First-principles data

formula	symmetry	method	remark	result	experiment
MgTa2B6	No. 191	PBE	-	volume per atom 9.4 Å3/atom	-
Cs2Si2S5	No. 121	DD-RSH-CAM with spin-orbit coupling	-	calculated energy band gap 5.09 eV	-
Sr3Ni2O5Cl2	No. 139	r2SCAN	-	modulus of elasticity in shear 38 GPa; Young's modulus 94 GPa	-
Cr2VS3	No. 193	r2SCAN	-	density 4.35 g/cc; E_hull (compound itself excluded from the hull) 37 meV/atom; cohesive energy of the solid 4.42 eV atom⁻¹; DOS(E_F) 0.39 per eV per atom	-
Mn2CoSi	No. 62	r2SCAN+rVV10	-	largest local moment 3.06 μ_B; μ_0M 0.00 T; absolute value of the spin polarization at E_F 0.0 %; energy of the lowest non-ferromagnetic order relative to the ferromagnetic state -27 meV per magnetic atom	-
LiEuAs	No. 187	r2SCAN	-	formation energy from the elements -1.12 eV atom⁻¹	-
Ag2NiFeO4	No. 12	r2SCAN+U	-	volume per atom 12.0 Å3/atom	-
KTaO2(TeO3)	C2/m	r2SCAN	-	volume per atom 16.7 Å3/atom	-
CeScCSe	No. 186	PBE	-	modulus of elasticity in shear 56 GPa; Young's modulus 141 GPa	-
half-Heusler titanium cobalt antimonide	-	DD-r2SCANH with spin-orbit coupling	-	excess of the smallest direct bandgap over the fundamental bandgap at the DD-r2SCANH level 0.79 eV	-
samarium oxide bromide (SmOBr)	No. 129	PBE	4f moments left out	magnetization M 0.00 Bohr magnetons per atom	-
HfB2O5	No. 125	r2SCAN	-	volume per atom 10.0 Å3/atom	-
mercuric bromoiodide (HgIBr)	No. 36	HSE06	-	calculated direct band gap 2.90 eV	HgIBr (alloy, Cmc21): band gap = 2.7 eV (approximate absorption edge from UV-vis diffuse reflectance)
Y2PtSi3	Fmmm	r2SCAN	-	calculated energy band gap 0.00 eV	-
GaTcI3Cl4	No. 11	r2SCAN+rVV10	-	formation energy from the elements -0.80 eV atom⁻¹	-
Li3Fe2Si2O8	No. 1	r2SCAN+U	-	formation energy from the elements -2.42 eV atom⁻¹	-
Sr5BiNi2O10	No. 139	r2SCAN	-	calculated energy band gap 0.00 eV	-
Mn3Fe2WO9	No. 185	r2SCAN	-	magnetization M 0.33 Bohr magnetons per atom	-
K4TiMn2Sb4	No. 121	r2SCAN+rVV10	-	volume per atom 32.1 Å3/atom	-
Ba2BiInS5	Cmc21	mBJ	-	calculated TB-mBJ direct–fundamental bandgap difference ΔE_g 0.40 eV	-
K2PdRhF6	No. 87	r2SCAN	the magnetic order is undecided	largest local moment 0.76 μ_B; μ_0M 0.08 T; energy of the lowest non-ferromagnetic order relative to the ferromagnetic state 0.0 meV per magnetic atom	-
NaPbF3	No. 173	HSE06+D3	-	calculated energy band gap 5.57 eV	-
GdCuSi	No. 194	PBE	-	formation energy from the elements -0.66 eV atom⁻¹	-
Na2FeF6	No. 136	r2SCAN+U	-	formation energy from the elements -2.58 eV atom⁻¹	-